{"formula": "monoclinic SnWSe4", "sg": "P2/m", "xc": "rev-vdW-DF2", "near-Fermi-level density of states (DOS, window half-width ≈ 0.2 eV) [states/eV per atom]": 0.385}
{"formula": "rhombohedral AgCrS2 (silver chromium disulfide)", "sg": "R3m", "xc": "PBEsol", "remark": "doubtful", "electron band mass [m_0]": 0.61}
{"formula": "B1 potassium bromide", "xc": "PBEsol", "remark": "without LO-TO splitting", "top zone-centre optical mode [cm-1]": 112, "measured": "KBr (Fm-3m): highest zone-centre phonon = 115 cm⁻¹ (film, far-infrared transmission)"}
{"formula": "monoclinic InGa3Al2As6", "sg": "C2", "case": "sheared by +5.4% between the [001] and [010] axes", "xc": "HSE06@PBE", "calculated direct band gap [eV]": 0.923}
{"formula": "AlBN2", "sg": "P3m1", "xc": "GW (G0W0@PBE)", "calculated direct band gap [eV]": 3.824}
{"formula": "rhombohedral Pb4SnSe4Te", "sg": "R3m", "xc": "vdW-DF-C09", "heat of formation [eV atom⁻¹]": -0.55}
{"formula": "tetragonal ThPt2Si2", "sg": "P4/nmm", "case": "(001)-plane biaxial strain: -2%", "xc": "r²SCAN", "remark": "doubtful", "strain energy [meV atom⁻¹]": 10.72}
{"formula": "monoclinic NiAsSe3", "sg": "C2/m", "case": "(001)-plane biaxial strain: -2.4%", "xc": "rev-vdW-DF2", "unit cell dimension a [Å]": 6.408, "unit cell dimension b [Å]": 10.80, "c lattice constant [Å]": 6.362, "ρ [g/cm³]": 5.919, "average nearest-neighbor distance [Å]": 2.434, "shortest center-to-vertex distance in the As coordination polyhedron [Å]": 2.546}
{"formula": "hexagonal K5AuAs2", "sg": "P63/mmc", "case": "(10-10)-plane biaxial strain: -0.8%", "xc": "HSE06@PBE", "calculated direct band gap [eV]": 1.112}
{"formula": "monoclinic ZrTa2SnS8", "sg": "P2", "xc": "rev-vdW-DF2", "ρ [g/cm³]": 5.253, "average nearest-neighbor distance [Å]": 2.472, "unit cell dimension a [Å]": 5.705, "unit cell dimension b [Å]": 7.345, "c lattice constant [Å]": 6.250, "conventional unit cell angle β [°]": 90.72}
{"formula": "trigonal PbOsPAs", "sg": "P3m1", "xc": "WC", "calculated energy band gap [eV]": 0.00}
{"formula": "LaCuS2", "sg": "P21/c", "case": "at 8 GPa", "xc": "PBEsol", "volume per atom [Å^3/atom]": 18.1, "measured": "LaCuS2 (P21/c) at ambient pressure: volume = 20.86 Å³/atom (diffraction)"}
{"formula": "trigonal SnTi2S6", "sg": "P-3m1", "xc": "rev-vdW-DF2", "remark": "without LO-TO splitting", "top zone-centre optical mode [cm-1]": 369}
{"formula": "orthorhombic P2Se5 (phosphorus pentaselenide)", "sg": "Fdd2", "case": "(100)-plane biaxial strain: -1.2%", "xc": "PBEsol", "hole effective mass (harmonic mean over directions) [m_0]": 0.776, "strain energy [meV atom⁻¹]": 0.922, "⟨σ_∥⟩ (tension positive) [GPa]": -0.261}
{"formula": "vacancy-ordered double perovskite rubidium hexachlorotellurate", "sg": "Fm-3m", "xc": "HSE06@PBE", "calculated direct band gap [eV]": 3.559}
{"formula": "orthorhombic KAlRu2O6", "sg": "Imm2", "case": "(001)-plane biaxial strain: -0.5%", "xc": "LDA", "remark": "doubtful: the average over energy may be far from the value at the Fermi level itself, and can even change the other way", "near-Fermi-level density of states (DOS, window half-width ≈ 0.2 eV) [states/eV per atom]": 0.649}
{"formula": "GeSiO4", "sg": "P312", "xc": "PBEsol", "heat of formation [eV atom⁻¹]": -2.26}
{"formula": "orthorhombic MnPtPd2Fe4", "sg": "Pmmm", "xc": "MACE-MPA-0 (machine-learned potential)", "volume per atom [Å^3/atom]": 13.7}
{"formula": "tetragonal GaAl2P3", "sg": "I-4m2", "case": "lattice parameters set to GaAl2As3 values", "xc": "r²SCAN", "Debye temperature from elastic constants [K]": 497.9}
{"formula": "B2 TiZn", "sg": "Pm-3m", "xc": "r²SCAN", "volume per atom [Å^3/atom]": 15.2}
{"formula": "NbS2Cl2", "sg": "C2/m", "case": "-2.4% uniaxial strain along [100], other dimensions held", "xc": "GLLB-SC", "electron band mass [m_0]": 2.35}
{"formula": "cubic KAs2", "sg": "Fd-3m", "xc": "PBEsol", "volume per atom [Å^3/atom]": 23.3}
{"formula": "Cd2MgF6", "sg": "P-3m1", "xc": "PBEsol", "remark": "without LO-TO splitting", "top zone-centre optical mode [cm-1]": 442}
{"formula": "hexagonal BaVS3 (barium vanadium sulfide)", "sg": "P63/mmc", "xc": "PBEsol", "magnetic moment [μB per atom]": 0.13}
{"formula": "orthorhombic WVO4", "sg": "Cmmm", "xc": "MACE-MPA-0 (machine-learned potential)", "remark": "doubtful: it relaxed to a cell whose proportions differ from the given one's by over 8%", "volume per atom [Å^3/atom]": 11.6}
{"formula": "L10 NiFe", "sg": "P4/mmm", "case": "+1% biaxial strain in the (110) plane", "xc": "MEAM (force field)", "strain energy [meV atom⁻¹]": 1.444, "⟨σ_∥⟩ (tension positive) [GPa]": 2.001}
{"formula": "GeHgSTe", "sg": "P4/mmm", "xc": "MACE-MPA-0 (machine-learned potential)", "heat of formation [eV atom⁻¹]": -0.01}
{"formula": "Cu2AsF", "sg": "P-4m2", "xc": "vdW-DF-cx", "lowest optical-branch frequency at the BZ center (negative for an imaginary mode) [cm-1]": 53.26}
{"formula": "rhombohedral SrAl2TiO6", "sg": "R32", "xc": "rigid-ion Morse (force field)", "volume per atom [Å^3/atom]": 10.6}
{"formula": "PtNi3GeSi3", "sg": "Pm", "xc": "MACE-MPA-0 (machine-learned potential)", "remark": "without LO-TO splitting", "top zone-centre optical mode [cm-1]": 375}
{"formula": "rhombohedral Ta4CrC5", "sg": "R-3m", "xc": "PBE", "near-Fermi-level density of states (DOS, window half-width ≈ 0.2 eV) [states/eV per atom]": 0.338, "spin polarization ratio near the Fermi energy [%]": 11.86, "highest spin magnetic moment among all atomic sites [Bohr magnetons]": 1.722}
{"formula": "rhombohedral HfNbCN", "sg": "R3m", "case": "uniaxial strain ∥ [0001]: -0.5%", "xc": "PBE", "unit cell dimension a [Å]": 3.198, "c lattice constant [Å]": 15.66, "ρ [g/cm³]": 10.68, "average nearest-neighbor distance [Å]": 2.245, "shortest center-to-vertex distance in the N coordination polyhedron [Å]": 2.279, "longest N bond length in the first coordination shell [Å]": 2.286}